Calculations on Nb2TaV2C5 (space group C2/m) with HSE06 hybrid DFT (remark: doubtful: it includes the strain energy of another functional's geometry) yield an E_f of -0.61 eV atom⁻¹. With HSE06 hybrid DFT, we obtain for Ni2MoHg (space group P4/mmm) a C33 of 217.3 GPa, a C44 of 83.22 GPa, a VRH Poisson's ratio of 0.342, a longitudinal wave speed cL in a polycrystal of 4.644 km/s, a transverse elastic wave velocity in the polycrystal of 2.276 km/s and an elastic-constant Debye temperature TD of 316.2 K. With r2SCAN meta-GGA, we obtain for the Pt_Ni defect in Ni4Co4Fe (space group I4/mmm) (sublattice concentration 1/12) an a of 7.444 Å, a c lattice constant of 3.565 Å, a ⟨dNN⟩ (dopant site, 12-fold coordination) of 2.535 Å and an atomic volume change ΔΩ/Ω0 of 2.107 %. With r2SCAN meta-GGA, we obtain for aluminum (space group P31m) (remark: doubtful) an electronic DOS in a window of about ±0.4 eV centered on the Fermi energy of 0.438 states/eV per atom. Calculations on a sheet of Ga4SeS3 (space group C2/m) (2-layer) with rVV10 yield a hole conductivity effective mass (directional harmonic mean) of 2.622 mₑ. With HSE06 hybrid DFT, we obtain for the (001) face of GaPt2Si (space group P21/m) (18.7 Å thick layer) a computed band-gap energy of 0.00 eV. Calculations on Ru4SeCl9Br2 (space group Pmm2) (far pair) with r2SCAN+D3(BJ) yield an electronic DOS in a window of about ±0.4 eV centered on the Fermi energy of 0.625 states/eV per atom and a pairwise interaction energy ΔE_int (positive = repulsive) of 0.083 eV. Calculations on a neutral Na vacancy in Na2CdBr4 (space group Cmmm) (28-atom cell) with GGA-PBEsol yield a M_tot per cell of 0.999 μB and a maximum site-projected spin moment of 0.089 μB. With HSE06 hybrid DFT, we obtain for the (110) face of BeCsCl3 (space group C2/m) (14.0 Å thick layer) a valence band maximum below the vacuum level of 7.39 eV. Calculations on CuPt2 (space group Cmcm) with TM (remark: doubtful: it includes the strain energy of another functional's geometry) yield an E_f of -0.10 eV atom⁻¹. Calculations on In5NAs3Sb (space group R3m) with PET-OMAD-S (machine-learned potential) yield a C44 of 15.94 GPa, a VRH Poisson's ratio of 0.350, a Vickers hardness HV from an empirical formula of 2.771 GPa, a longitudinal wave speed cL in a polycrystal of 3.697 km/s, a transverse elastic wave velocity in the polycrystal of 1.774 km/s and an elastic-constant Debye temperature TD of 198.9 K. Calculations on the (11-20) surface of Ta2NbSiC4 (space group P3m1) (6.6 Å film) with HSE06 hybrid DFT yield a computed band-gap energy of 0.00 eV. With r2SCAN meta-GGA, we obtain for the neutral V_Cd defect in CdCu2Ca5 (space group I4/mcm) (vs. pure elements, 32 atoms/cell) a ΔEf of 1.39 eV. With HSE06 hybrid DFT, we obtain for Al3GaN4 (space group I-42m) a computed largest gap near EF of 4.608 eV and a computed energy of the lowest unoccupied state relative to the highest occupied state of 4.608 eV. In the lab, Al0.75Ga0.25N (alloy, wurtzite, P63mc) shows a band gap of 5.25 eV (film, 300 K, deep-UV photoluminescence). With rVV10, we obtain for the Hg_In defect (site 1 of 2) in magnesium indium selenide (space group I-4) (sublattice concentration 1/10) (remark: doubtful: the moment doesn't fit the electron count, so bands are partly filled on this k-mesh) a M_tot per cell of 0.746 μB and a maximum site-projected spin moment of 0.062 μB. With HISS, we obtain for the (100) face of InY5Te4 (space group I4/m) (9.6 Å thick layer) (remark: doubtful: it includes the strain energy of another functional's geometry) a specific surface energy of 0.80 J/m².